Computed values

In experiments on Mg0.25Zn0.75O (alloy, wurtzite, P63mc), the band gap is 3.8 eV (film, 300 K, optical absorption). trigonal MgZn3O4 in P3m1 (+3% isotropic strain within the (0001) plane) was studied in DFT-PBE, where its computed lowest direct band-gap energy E_dir equals 1.096 eV.